| formula | functional | atomic volume [Å^3/atom] | observed |
|---|---|---|---|
| betaII-Li2MnSiO4 | PBE+U | 10.9 | volume 10.52 Å³/atom (295 K, diffraction) |